Calculations on Co3NiSi8 in C2/m (+0.8% biaxial strain in the (100) plane) with PET-OMat-S (machine-learned potential) yield an E_strain of 1.345 meV atom⁻¹ and a direction-averaged in-plane stress σ_ip (positive for tension) of 2.073 GPa. With PBEsol, we obtain for orthorhombic ZrHfSi₂O₈ in Pmm2, No. 25 (at a pressure of 7.5 GPa) a computed band-gap energy of 2.49 eV. Calculations on hexagonal Ru₃LaSi₂ in P6/mmm, No. 191 (initial structure: P6/mmm) with PBE yield an electronic density of states near the Fermi level (within about 0.4 eV) of 0.832 states/eV per atom. Experimentally, InN (P63mc) at ambient pressure has a volume of 15.39 Å³/atom (diffraction). Calculations on cubic InN in F4̄3m, No. 216 (at a pressure of 3 GPa) with LDA yield a volume per atom of 15.0 A^3/atom. With PBE+D3(BJ), we obtain for hexagonal GaInS₂ in P6̄m2, No. 187 an average electron effective mass of 0.16 m0. Experimentally, unstrained MnSe (NiAs type, P63/mmc) has a = 3.87, c = 6.3 Å (powder, 4.2 K, neutron diffraction). Experimentally, unstrained MnSe (cubic, Fm-3m) has a density of 5.45 g/cm³ (298 K). Calculations on hexagonal MnSe in P6₃/mmc, No. 194 ((112̄0) biaxial strain, ε = +1.2%) with PBEsol (remark: not the ground state) yield a unit-cell parameter a of 3.790 angstrom, a c of 5.737 angstrom, a theoretical density of 6.292 g/cm3, an avg. NN distance r_NN of 2.601 angstrom, a distance from selenium to the closest atom in its first coordination shell of 2.601 angstrom and a longest center-to-vertex distance in the Se coordination polyhedron of 2.621 angstrom. With LAK, we obtain for YSc4InN6 in Cm (+1% biaxial strain in the (100) plane) a computed band-gap energy of 1.06 eV. With PET-OMAD-S (machine-learned potential), we obtain for orthorhombic W₂TeO₉ in Cmmm, No. 65 (applied [001]–[010] shear of +3%) an E_strain of 2.342 meV atom⁻¹ and a shear stress τ of 1.615 GPa.